HSE06+D3 predicts that PbF₄ (lead fluoride) (C2/c, monoclinic) (remark: doubtful: two programs disagree under rVV10) has a V/N of 12.3 Å3/atom. In the lab, PbF4 (I4/mmm) shows a volume of 14.48 Å³/atom (diffraction).

vdW-DF-C09 predicts that HgPb₂Sn₂Te₅ (mercury lead tin telluride) (R3m, rhombohedral) has a V/N of 32.0 Å3/atom.

GFN1-xTB (tight binding) gives Ga3AlP3As (Pmm2) a V/N of 22.4 Å3/atom.

DFT-r2SCAN gives PbSn₂Se₂Te (P3m1, trigonal) a V/N of 29.7 Å3/atom.

PET-OMat-S (machine-learned potential) gives PbSnZnTe₃ (lead tin zinc telluride) (Imm2, orthorhombic) a V/N of 31.0 Å3/atom.

DFT-HSE06 predicts that zinc-blende SiGe (F-43m) has a V/N of 21.3 Å3/atom.

MACE-MPA-0 (machine-learned potential) predicts that intermetallic Fe₂Mn (P-3m1, trigonal) has a V/N of 11.1 Å3/atom.

MACE-MPA-0 (machine-learned potential) predicts that Ti3Mo2Al (P4/mmm) (at 8 GPa) has a V/N of 15.3 Å3/atom.

DFT-PBEsol predicts that In₂AlP₃ (indium aluminum phosphide) (I4/mmm, tetragonal) has a V/N of 19.0 Å3/atom.

SevenNet-0 (machine-learned potential) gives La₂NiSb (lanthanum nickel antimonide) (Pnma, orthorhombic) a V/N of 27.7 Å3/atom.

PET-MAD-S 1.6 (machine-learned potential) gives NaCl-type CdS (+1.2% biaxial strain parallel to (111)) a V/N of 20.5 Å3/atom. As measured, unstrained CdS (F-43m) has a volume of 24.81 Å³/atom (diffraction).

DFT-PBEsol predicts that intermetallic Fe₄CoAl₂ (R-3m, rhombohedral) (under 2 GPa) has a V/N of 11.1 Å3/atom.

DFT (LDA) gives intermetallic Ba₂Cu₄Sn₃Bi (P-4m2, tetragonal) a V/N of 22.6 Å3/atom.

DFT-PBEsol predicts that CdHgZn2S4 (Aem2) has a V/N of 22.0 Å3/atom.

rVV10 gives C18H10F2N2Se4 (P-1) a V/N of 11.4 Å3/atom.

DFT-r2SCAN predicts that Rb₂Na₂Pb₄SbAs₃ (Cm, monoclinic) (-1% biaxial strain parallel to (001)) has a V/N of 32.7 Å3/atom.

DFT-r2SCAN gives intermetallic TaMoRu₃Co₃ (P-4m2, tetragonal) a V/N of 13.0 Å3/atom.

PET-OMAD-S (machine-learned potential) predicts that MgNa₂SnS₄ (magnesium sodium tin sulfide) (P-42m, tetragonal) has a V/N of 25.8 Å3/atom.

DFT-r2SCAN gives intermetallic Hf₄ZrRh (P4/mmm, tetragonal) (ε_[001] = +1%, uniaxial) a V/N of 20.7 Å3/atom.

DFT (LDA) gives rutile NbO₂ a V/N of 11.5 Å3/atom. When NbO2 (I41/a) is measured, the volume is 11.72 Å³/atom (diffraction).

DFT-PBEsol predicts that In2SnGeTe4 (P1) has a V/N of 28.8 Å3/atom.

DFT-PBEsol predicts that intermetallic Ta₅W₃ (Im-3m, cubic) has a V/N of 16.8 Å3/atom.

DFT-r2SCAN predicts that Sc3PSe2 (C2/c) has a V/N of 19.9 Å3/atom.

DFT-r2SCAN gives Cr₂GaC MAX phase (ε_[0001] = +2%, uniaxial) a V/N of 11.0 Å3/atom.